DFT results

| compound | symmetry | method | formation energy per atom [eV/atom] | expt. |
|---|---|---|---|---|
| cubic holmium bismuthide (HoBi) | Fm-3m | r2SCAN+rVV10 | -1.10 | formation enthalpy -220.6 kJ/mol (powder, 298 K, Knudsen effusion mass spectrometry) |
| CsTaB2O6 | Amm2 | r2SCAN+rVV10 | -2.82 | - |
| BeScSiO4(OH) | P21/c | r2SCAN+rVV10 | -2.97 | - |
| rhombohedral WTa5C4 | R3m | PBE | -0.53 | - |
| rhombohedral Sn5Ge2As2Te10 | R-3m | r2SCAN+rVV10 | -0.14 | - |
| monoclinic SiF3 | C2/m | rev-vdW-DF2 | -2.92 | - |
| rhombohedral TaAlEu2O6 | R-3 | PBE | -3.02 | - |
| Cu2Ni6O7(OH)2 | C2/m | r2SCAN+rVV10 | -1.08 | - |